Formula, Symmetry, Case, Functional, Remark, Result, expt.
Zn2GaAl3O8, "Cm, No. 8", -, MACE-MPA-0+D3(BJ) (machine-learned potential), without LO-TO splitting, top optical phonon 744 cm-1, -
Li6F5Br, "P2/m, No. 10", at 6 gigapascals, PET-OMAD-S (machine-learned potential), -, volume 9.6 Å³/atom, -
InAs, "Pa-3, No. 205", -, PET-OMat-S+D3(BJ) (machine-learned potential), -, volume 25.8 Å³/atom, InAs (F-43m): volume = 27.79 Å³/atom (diffraction)
RuVSi4, "P4/mmm, No. 123", -, SevenNet-0 (machine-learned potential), -, volume 14.8 Å³/atom, -
GeZnO2, Cmmm, -, GGA-PBE, without LO-TO splitting, top optical phonon 505 cm-1, -
Cd3S2Te, P3m1, -1% biaxial strain in the (0001) plane, GGA-PBE, -, volume 29.4 Å³/atom, -
Cu3Sn, "P63/mmc, No. 194", uniaxially strained by +3% along [1-100], r²SCAN, -, calculated band gap 0.00 eV, "unstrained Cu3Sn (Cmcm): band gap = 0 eV (metallic, no gap)"
K2Ag2GeSe4, "Fddd, No. 70", -, HSEsol, -, calculated smallest direct gap 1.938 eV, -
Li2CdSiS4, I-4, -2% uniaxial strain along [001], PET-OMat-S (machine-learned potential), -, volume 21.2 Å³/atom, -
Ag2MnGeSe4, "I-42m, No. 121", -, GGA-PBEsol, not the ground state, energy of formation -0.06 eV/atom, -
BiSb5Se3Te6, -, "two-dimensional (2D) nanosheet, uniaxial strain of -0.75% parallel to the shortest primitive vector", GGA-PBEsol, "doubtful: the k-points may have missed a band edge, or a crossing of bands", hole mass (harmonic mean over directions) 0.354 m_e, -
HfTi3Si3Ge, "Pm, No. 6", -, GGA-PBEsol, -, volume 15.4 Å³/atom, -
Ba2SbTaO6, "P4/mmm, No. 123", -, MS2, doubtful: it includes the strain energy of another functional's geometry, energy of formation -2.61 eV/atom, -
SnSiO4, F-43m, -, GGA-PBE, doubtful, hole mass (harmonic mean over directions) 2.585 m_e, -
TiSi, Cmmm, -, optB88-vdW, -, lowest optical phonon at the zone centre (negative if imaginary) 99.72 cm⁻¹, -
SnGeO4, Cmmm, +1.5% biaxial strain in the (001) plane, HSE06@PBE, -, calculated smallest direct gap 2.594 eV, -